DFT results

As measured, TlCl (Pm-3m) has a volume of 29.68 Å³/atom (diffraction). PET-OMATPES (a learned potential that was trained on r²SCAN), at its own relaxed structure and not DFT's predicts that B2 thallium monochloride has a volume of 28.2 Å³ per atom. Experimentally, NaBePO4 (P21/c) has a volume of 10.74 Å³/atom (diffraction). BLYP predicts that beryllonite (sodium beryllium phosphate) (P2_1/c, monoclinic) has a volume of 11.4 Å³ per atom. In experiments on FeSe2 (Pnnm), the volume is 16.52 Å³/atom (198 K, diffraction). PBE predicts that marcasite-type FeSe2 (Pnnm) has a volume of 16.6 Å³ per atom. Measurements on HgSO4 (Pmn21) find a volume of 12.65 Å³/atom (diffraction). vdW-DF3-opt2 predicts that HgSO4 (mercury(II) sulfate) (Pmn2_1, orthorhombic) has a volume of 12.9 Å³ per atom. When CsSc(SeO3)2 (Pnma) is measured, the volume is 17.12 Å³/atom (298 K, diffraction). revTPSS predicts that CsSc(SeO3)2 (Pnma, orthorhombic) has a volume of 18.0 Å³ per atom. Experimentally, GdPt (Pnma) has a volume of 22.25 Å³/atom (diffraction). PBE+D3 predicts that GdPt (Pnma, orthorhombic) has a volume of 22.0 Å³ per atom. In experiments on RbClO3 (R3m), the volume is 17.51 Å³/atom (diffraction). MS2 gives RbClO3 (rubidium chlorate) (R3m, rhombohedral) a volume of 17.6 Å³ per atom. As measured, GaV4Se8 (F-43m) has a volume of 20.02 Å³/atom (diffraction). r²SCAN+rVV10 predicts that lacunar spinel GaV4Se8 (F-43m, cubic) has a volume of 20.1 Å³ per atom. Experimentally, SrClF (P4/nmm) has a volume of 19.74 Å³/atom (diffraction). optB86b-vdW gives matlockite-type SrClF (P4/nmm) a volume of 19.6 Å³ per atom. Experiment gives K2CrO4 (Pnma) a volume of 16.84 Å³/atom (diffraction). AM05 predicts that tarapacaite (dipotassium chromate) has a volume of 17.3 Å³ per atom. In the lab, CsBa2SnS4Cl (P21/c) shows a volume of 30.44 Å³/atom (153 K, diffraction). r²SCAN0 gives CsBa2SnS4Cl (P2_1/c, monoclinic) a volume of 31.2 Å³ per atom. When Ba5In4Te4S7 (Imm2) is measured, the volume is 31.43 Å³/atom (293 K, diffraction). LAK gives Ba5In4Te4S7 (Imm2, orthorhombic) a volume of 33.7 Å³ per atom. When CsSnI3 (Pnma) is measured, the volume is 43.59 Å³/atom (300 K, diffraction). RPBE gives CsSnI3 (caesium tin iodide) (Pnma, orthorhombic) a volume of 52.5 Å³ per atom. Experiment gives BiFeO3 (R3c) a volume of 12.36 Å³/atom (296 K, diffraction). AM05 gives rhombohedral bismuth iron oxide (R3c, rhombohedral) a volume of 12.2 Å³ per atom. Measurements on RuSb2 (Pnnm) find a volume of 21.05 Å³/atom (diffraction). BLYP gives marcasite-type ruthenium diantimonide (Pnnm, orthorhombic) a volume of 23.3 Å³ per atom. r²SCAN+D4 predicts that Hf3Ge2 (P4/mbm, tetragonal) has a volume of 18.6 Å³ per atom. In the lab, FeOCl (Pmmn) shows a volume of 16.47 Å³/atom (diffraction). vdW-DF3-opt2 predicts that FeOCl (iron(III) oxychloride) (Pmmn, orthorhombic) has a volume of 15.9 Å³ per atom. SCAN gives Sc5Si3 (P6_3/mcm, hexagonal) a volume of 19.5 Å³ per atom. vdW-DF3-opt2 predicts that CuF (F-43m) has a volume of 14.0 Å³ per atom. In the lab, ZnS (P63mc) shows a volume of 19.81 Å³/atom (diffraction). optB88-vdW predicts that hexagonal zinc monosulfide has a volume of 20.1 Å³ per atom. Experimentally, Cs2Hg6S7 (P42nm) has a volume of 27.62 Å³/atom (215 K, diffraction). r2SCAN predicts that Cs2Hg6S7 (P4_2nm, tetragonal) has a volume of 28.2 Å³ per atom. vdW-DF-cx predicts that D03-ordered triiron aluminide has a volume of 11.4 Å³ per atom. Measurements on YH2 (Fm-3m) find a volume of 11.71 Å³/atom (diffraction). PBE+D3 gives fluorite-type yttrium(II) hydride a volume of 11.4 Å³ per atom. As measured, YCd4O(BO3)3 (Cm) has a volume of 11.94 Å³/atom (293 K, diffraction). r²SCAN+D4 gives YCd4O(BO3)3 (Cm, monoclinic) a volume of 11.8 Å³ per atom. Experimentally, KYbSiS4 (P21) has a volume of 24.10 Å³/atom (298 K, diffraction). r²SCANh gives KYbSiS4 (P2_1, monoclinic) a volume of 24.4 Å³ per atom. In experiments on BaZnF4 (Cmc21), the volume is 14.81 Å³/atom (100 K, diffraction). rev-vdW-DF2 predicts that BaZnF4 (barium zinc fluoride) (Cmc2_1, orthorhombic) has a volume of 15.0 Å³ per atom. Experimentally, YGa2 (P6/mmm) has a volume of 21.10 Å³/atom (diffraction). LDA predicts that YGa2 (P6/mmm, hexagonal) has a volume of 19.5 Å³ per atom. Experimentally, As2Te3 (C2/m) has a volume of 28.25 Å³/atom (diffraction). r²SCAN+rVV10, at 300 K with vibrations gives monoclinic diarsenic tritelluride a volume of 29.6 Å³ per atom. As measured, OsO2 (P42/mnm) has a volume of 10.75 Å³/atom (diffraction). PET-OMat (a learned potential that was trained on PBE), at its own relaxed structure and not DFT's gives rutile osmium(IV) oxide a volume of 10.9 Å³ per atom. In experiments on PrPt2 (Fd-3m), the volume is 19.09 Å³/atom (diffraction). vdW-DF3-opt2 gives PrPt2 (Fd-3m, cubic) a volume of 19.6 Å³ per atom. Measurements on CrCl2 (Pnnm) find a volume of 22.88 Å³/atom (diffraction). PBE+U gives CrCl2 (Pnnm) a volume of 26.3 Å³ per atom. Experiment gives BaTi5O11 (P21/c) a volume of 11.77 Å³/atom (diffraction). HSE06 predicts that BaTi5O11 (P21/c) has a volume of 11.8 Å³ per atom.